At the r2SCAN+rVV10 level, Ca2Ga2O2Se3 (space group #164) shows an electron effective mass of 0.20 mₑ.
At the PBEsol, harmonic level, PrPd2Sn (space group #225) shows a PBEsol frequency of the lowest zone-center optical mode (imaginary given as negative) of 43 cm⁻¹, a highest Γ-point phonon frequency without LO-TO splitting (PBEsol) of 150 cm⁻¹, a lowest phonon frequency at cell-doubling q-points (PBEsol, negative if imaginary) of -24 cm⁻¹, an ω of the most unstable phonon (PBEsol, imaginary given as negative, 0 if none) of -34 cm⁻¹ and a PBEsol highest phonon frequency ω_max of 158 cm⁻¹.
According to r²SCAN, dysprosium disulfide (DyS2) (space group #129) has a theoretical density of 6.40 g/cm3, a decomposition energy (negative if stable) of 80 meV atom⁻¹ and a density of states at the Fermi level of 0.13 per eV per atom. Measurements on DyS2 (tetragonal) find a density of 6.48 g/cm³.
According to HSE, enargite-type copper thiophosphate has a formation enthalpy of -0.40 eV atom⁻¹.
At the r²SCAN level, K16O7(O2) (space group #71) shows a theoretical density of 2.40 g/cm3, a decomposition energy (negative if stable) of 16 meV atom⁻¹ and an atomisation energy per atom of 2.72 eV atom⁻¹.
At the HSE06+D3 level, TlInI2 (space group #225) shows a formation enthalpy of -0.55 eV atom⁻¹.
At the full matrix elements in PBEsol, on HSE06's bands level, 2H-tungsten sulfoselenide (carriers: holes) shows a full-matrix-element hole mobility of 440 cm²/(V s).
At the r²SCAN level, Cu3Ga4Ge (space group #140) shows a theoretical density of 7.40 g/cm3, a decomposition energy (negative if stable) of 241 meV atom⁻¹, an atomisation energy per atom of 3.22 eV atom⁻¹ and a density of states at the Fermi level of 0.34 per eV per atom.
At the GGA-PBEsol level, lithium indium sulfide (LiInS2) (space group #26) shows a V/N of 22.4 Å³ per atom. Experiment gives LiInS2 (Pna21) a volume of 22.43 Å³/atom (diffraction).
At the Boltzmann equation in PET-MAD (on a structure that the potential relaxed and DFT didn't) level, delafossite LaCuO2 (temperature: 300) shows a phonon thermal conductivity κph in the direction where it is lowest, from the Boltzmann equation with an ML potential at 300 K of 13.4 W/m·K, an average isotopically pure lattice thermal conductivity at 300 K (BTE, machine-learning potential) of 14.10 W/m·K, a mean frequency-normalised phonon linewidth at 300 K from MLIP-based Boltzmann transport of 2.7 % and a phonon mean free path at 50% cumulative lattice thermal conductivity at 300 K (BTE, machine-learning potential) of 133.8 nm.
According to crystal optics for second-harmonic generation (r2SCAN's bands, shifted to HSE06's gap), Rb2CdGeO4 (space group #82) (wavelength: 1064) has a SHG walk-off angle (best PM direction, 1064 nm fundamental) of 0.8 deg, a birefringence Δn at 1064 nm of 0.035 and a min. phase-matched λ2ω of 500 nm.
At the r2SCAN+D4 level, sulfuric anhydride (SO3) (space group #14) shows a theoretical density of 2.56 g/cm3 and a decomposition energy (negative if stable) of -198 meV atom⁻¹. Experimentally, SO3 (P21/c) has a density of 2.42 g/cm³ (asbestos-like form).
At the r²SCAN level, Y2MgAl3 (space group #166) shows a total magnetic moment per atom of 0.00 μB per atom.
At the r²SCAN level, LiBiSe2 (space group #166) (remark: without LO-TO splitting) shows a highest optical phonon frequency at Γ of 224 cm⁻¹.
At the r²SCAN level, BaLaPt2Sb2 (space group #164) shows a phonon contribution to the resistivity at T = 300 K along the best-conducting axis of 21.21 micro-ohm cm, a ρ_max/ρ_min over crystal directions of 102.40, a phonon contribution to the resistivity at 77 K (Ziman formula, r2SCAN meta-GGA) of 6.70 micro-ohm cm, a temperature coefficient of the phonon-limited resistivity at 300 K in r2SCAN of 0.344 % per K, a τ_Drude (300 K, r2SCAN) of 13.9 fs and an intraband plasma energy at the r2SCAN level of 3.33 eV.
According to rev-vdW-DF2, La2TeI2 (space group #166) has a theoretical density of 5.73 g/cm3, a decomposition energy (negative if stable) of -1 meV atom⁻¹ and a density of states at the Fermi level of 0.56 per eV per atom.